Simulation summary

HSE06 gives NbPt2Al in Fm-3m (on the lattice of NbRu2Al) a calculated electronic band gap of 0.00 eV.
rev-vdW-DF2 predicts that alpha-nitrogen (N) (+0.75% shear strain between [001] and [110]) has a mean nearest-neighbour distance of 1.111 Å, a shortest N nearest-neighbour distance of 1.111 Å and a longest N bond length in the first coordination shell of 1.111 Å.
r2SCAN+rVV10 predicts that NbCuAl in Imma has an average volume per atom of 14.4 A^3/atom.
HSE06 gives ordered CdSe0.6Te0.4 in C2/m (at 1.5 GPa) a calculated electronic band gap of 0.00 eV. When CdSe0.6Te0.4 (hexagonal, P63mc) is measured, the band gap is 1.55 eV (film, optical absorption).
r2SCAN+D3(BJ) gives CH7N7O4 in Pc (-2% biaxial strain in the (001) plane) an average volume per atom of 8.8 A^3/atom. As measured, unstrained CH7N7O4 (Pc) has a volume of 9.59 Å³/atom (293 K, diffraction).
PBEsol gives Co3Ni in P-6m2 (at 8 GPa) a density of electronic states g(E) within roughly 0.2 eV on either side of the Fermi level of 0.952 states/eV per atom, an avg. Fermi velocity vF of 3.049 10⁵ m/s, a spin polarization around the Fermi energy of -67.23 % and a maximum local spin moment of 1.575 μB.
LDA predicts that Sn2Sb2Te3S2 in Cm has an average volume per atom of 29.2 A^3/atom.
optB88-vdW predicts that Cd3SbBr3 in Pm-3m has a density of electronic states g(E) within roughly 0.2 eV on either side of the Fermi level of 0.185 states/eV per atom, a Hill-averaged shear modulus GH of 17.54 GPa, a VRH Young's modulus of 46.19 GPa, a second-order elastic constant C11 of 85.66 GPa, a second-order elastic constant C12 of 20.31 GPa and a second-order elastic constant C44 of 11.25 GPa.
r2SCAN+D3(BJ) predicts that O1-nickel dioxide in P-3m1 (+0.8% uniaxial strain along [1-100]) (remark: doubtful) has an electron effective mass m* of 0.84 m0.
MACE-MPA-0 (machine-learned potential) predicts that Ba3NbO5 in Immm has a heat of formation of -2.74 eV atom⁻¹.
PBEsol+DMFT gives YTa4Mn5 in P4/mmm (on the lattice of YHf4Mn5) a highest long-lived on-site d-electron moment in the paramagnetic (PM) phase of 0.918 μB, an instantaneous d-shell moment (maximum over sites) of 2.111 μB and a quasiparticle mass enhancement factor m*/mb of 1.642.
r2SCAN predicts that KGdO2 in R-3m has a maximum local spin moment of 6.750 μB.